We ran r2SCAN+rVV10 on C7H8O2Te (space group #2) (-0.75% uniaxial strain along [010]) and found that its cell volume per atom is 10.4 Å^3/atom. We ran HSEsol+SOC on RhRuZrMg (space group #111) and found that its cell volume per atom is 15.6 Å^3/atom. When Hf3Sn (space group Pm-3m) is calculated with PBEsol, the cell volume per atom is 20.9 Å^3/atom. When Sn2Pt2La (space group #129) is calculated with PET-OMAD-S (machine-learned potential), the cell volume per atom is 22.3 Å^3/atom. When Ni4CoMn3 (space group #123) (+3% biaxial strain in the (001) plane) is calculated with PBEsol, the cell volume per atom is 10.8 Å^3/atom. We ran PET-MAD-S 1.6 (machine-learned potential) on Nb9AsO25 (space group #85) (+3% uniaxial strain along [110]) and found that its cell volume per atom is 13.7 Å^3/atom. When NaBrF6 (space group R-3m) is calculated with r2SCAN, the cell volume per atom is 15.1 Å^3/atom. We ran r2SCAN on SrMg3PbN4 (space group Cm) (-3% uniaxial strain along [001]) and found that its cell volume per atom is 14.4 Å^3/atom. When CuHgBeS3 (space group #44) is calculated with r2SCAN, the cell volume per atom is 18.7 Å^3/atom. We ran r2SCAN+rVV10 on HfWS2Se2 (space group #156) and found that its cell volume per atom is 21.7 Å^3/atom. When Ba2FeTaO6 (barium iron tantalate) (space group #123) (-0.8% biaxial strain in the (001) plane) is calculated with PBEsol (remark: not the ground state), the cell volume per atom is 13.0 Å^3/atom. We ran PBEsol on Fe3LaGe2 (space group #194) (spins ferromagnetic) and found that its cell volume per atom is 16.2 Å^3/atom. We ran PET-OMat-S (machine-learned potential) on Ga4Pd3PtSr2 (space group #115) and found that its cell volume per atom is 20.6 Å^3/atom. We ran r2SCAN+rVV10 on C34H42N6NiS4 (space group #2) (at 1 GPa) and found that its cell volume per atom is 9.2 Å^3/atom. As measured, C34H42N6NiS4 (P-1) at ambient pressure has a volume of 10.96 Å³/atom (296 K, diffraction). When β-IrTi (space group #221) is calculated with vdW-DF3-opt1, the cell volume per atom is 14.8 Å^3/atom. Experimentally, IrTi (P4/mmm) has a volume of 15.21 Å³/atom (diffraction). When Ru2La2MgLiSi4 (space group #21) (-1.5% biaxial strain in the (001) plane) is calculated with SevenNet-l3i5 (machine-learned potential), the cell volume per atom is 18.0 Å^3/atom. We ran PBEsol on Al5InPSb5 (space group #156) and found that its cell volume per atom is 28.6 Å^3/atom. When Sn4ZnPt3La2 (space group #115) (-1.5% biaxial strain in the (001) plane) is calculated with SevenNet-l3i5 (machine-learned potential), the cell volume per atom is 23.1 Å^3/atom. We ran HSE06 on ZrK2PoO6 (space group #225) and found that its cell volume per atom is 13.8 Å^3/atom. We ran HSE06 on Ta2HfGe3C6 (space group P3m1) and found that its cell volume per atom is 13.4 Å^3/atom. When Ta3TiSi2C6 (space group #156) is calculated with r2SCAN, the cell volume per atom is 12.7 Å^3/atom. When CuCo3Nb2 (space group #166) (-1% biaxial strain in the (10-10) plane) is calculated with PBEsol, the cell volume per atom is 12.3 Å^3/atom. When Cu5Pt4Co3 (space group #156) (-0.75% uniaxial strain along [11-20]) is calculated with EAM (force field), the cell volume per atom is 12.7 Å^3/atom. When Mg4IrPtAl2 (space group P-6m2) (-2% biaxial strain in the (0001) plane) is calculated with HSE06, the cell volume per atom is 17.1 Å^3/atom.